trigonal Pb<sub>3</sub>Sn<sub>2</sub>GeP<sub>6</sub> (P31m, trigonal) was studied in r2SCAN+D3(BJ), where its volume equals 29 Å³ per atom. rock-salt GaN was studied in LDA, where its birefringence (extraordinary less ordinary index) equals 0.000. Within vdW-DF-cx, a neutral Si vacancy in SiC (I4/mmm) (under +2% of biaxial strain in the (001) plane, 32-atom cell, Si-rich) (remark: doubtful: it includes the strain energy of another functional's geometry) is found to have a formation energy of 2.4 eV. Within r²SCAN, orthorhombic AgInSn (Amm2, orthorhombic) (remark: doubtful) is found to have a density of states within about 0.2 eV of the Fermi level of 0.325 states/eV per atom. Sb substituting for Sn in a sheet of SnO (5.56% Sb) was studied in GGA-PBEsol, where its height between the outermost atoms equals 2.434 Å, its mean distance from the doped site to its 4 nearest neighbours equals 2.132 Å and its change in area per atom equals -0.530 %. Within PBE+D3(BJ), a sheet of WMoSTe3 (Cm) (1 layer) is found to have a mean distance to the nearest neighbour of 2.565 Å, a height between the outermost atoms of 3.778 Å, a lattice constant a of 3.411 Å and a lattice constant b of 5.896 Å. monoclinic In<sub>3</sub>PAsSb (C2, monoclinic) was studied in GGA-PBE, where its calculated band gap equals 0.0 eV. Within Stillinger-Weber (force field), Cd2ZnS3 (C2) is found to have a volume of 23 Å³ per atom. A neutral Cd vacancy (V<sub>Cd</sub>) (site 2 of 6) in trigonal Cd<sub>2</sub>SSe (P3m1, trigonal) (36 atoms per supercell, pure elements as reference) was studied in BLYP (remark: doubtful: it includes the strain energy of another functional's geometry), where its formation energy equals 3.2 eV. Within GGA-PBEsol, a neutral Ge antisite on the Sn site (Ge<sub>Sn</sub>) (site 2 of 2) in trigonal SnGe<sub>3</sub> (P3m1, trigonal) (32-atom simulation cell) is found to have a mean outward shift of the defect site's first shell of neighbours of -0.115 Å and a largest shift of a host atom of 0.125 Å. Within GGA-PBE, a neutral Sn antisite on the Mg site (Sn<sub>Mg</sub>) in a sheet of SnMgTiTe<sub>4</sub> (28-atom simulation cell) is found to have a density of states within about 0.4 eV of the Fermi level of 0.547 states/eV per atom, a spin polarisation near the Fermi level of 35.32 %, a net spin moment of the cell of 2.119 μB and a largest spin moment on one atom of 0.474 μB. orthorhombic In<sub>2</sub>GaAlAs<sub>4</sub> (Pmm2, orthorhombic) was studied in PET-OMat-S (machine-learned potential), where its formation energy equals -0.3 eV per atom. Within HSE06@PBE, rhombohedral Li<sub>2</sub>NbBiO<sub>6</sub> (R-3, rhombohedral) is found to have a calculated smallest direct gap of 3.082 eV. Within r²SCAN, an Al atom occupying a Ge lattice site (Al<sub>Ge</sub>) in orthorhombic MgGeP<sub>2</sub> (Pna2<sub>1</sub>, orthorhombic) (1/8 substitution) is found to have a substitution energy of -0.2 eV. ordered Zn0.75Cd0.25S0.25Se0.25Te0.5 (#25) was studied in MACE-MPA-0 (machine-learned potential), where its bulk modulus equals 48 GPa. A Pb atom occupying an In lattice site (Pb<sub>In</sub>) in a sheet of InGaSe<sub>2</sub> (1/8 substitution) was studied in r²SCAN (remark: doubtful), where its electron affinity equals 4.3 eV. W substituting for Nb in TiNbCo4 (F-43m) (1 in 4) was studied in LAK (remark: doubtful: it includes the strain energy of another functional's geometry), where its substitution energy equals 0.4 eV. A (0001) slab of hexagonal close-packed Mg (12.8 Å thin film) was studied in GGA-PBEsol, where its work function equals 3.7 eV. Experiment gives it a work function of 3.84 eV (hcp, (0001) face). Within rVV10, a (110) slab of tetragonal RhCuAl<sub>2</sub> (P4/mmm, tetragonal) (8.4 Å thin film) (remark: doubtful: it includes the strain energy of another functional's geometry) is found to have a surface energy of 1.4 J/m². Within AM05, a neutral O vacancy (V<sub>O</sub>) (next to 3 Al) in hexagonal In<sub>2</sub>GaAlO<sub>6</sub> (P-6m2, hexagonal) (30-atom simulation cell) is found to have a calculated widest gap near the Fermi level of 0.845 eV and a calculated gap between filled and empty levels of 0.152 eV. Within GGA-PBEsol, a (001) slab of bcc Sr (21.0 Å thin film) is found to have a work function of 2.5 eV. As measured, Sr (Fm-3m) has a work function of 2.7 eV (photoelectric). A (010) slab of orthorhombic MgZnO<sub>2</sub> (Pmmn, orthorhombic) (4.2 Å thin film) was studied in revPBE+D3(BJ), where its ionization energy equals 5.1 eV. Within PET-OMat-S (machine-learned potential), an As atom occupying a Si lattice site (As<sub>Si</sub>) in trigonal Ge<sub>3</sub>Si (P3m1, trigonal) (1/9 substitution) is found to have a substitution energy of 0.1 eV. A neutral Ta vacancy (V<sub>Ta</sub>) (site 1 of 3) in orthorhombic Ta<sub>3</sub>NbS<sub>8</sub> (Pmm2, orthorhombic) (24 atoms per supercell, pure elements as reference) was studied in optB88-vdW (remark: doubtful: it includes the strain energy of another functional's geometry), where its formation energy equals 5.2 eV.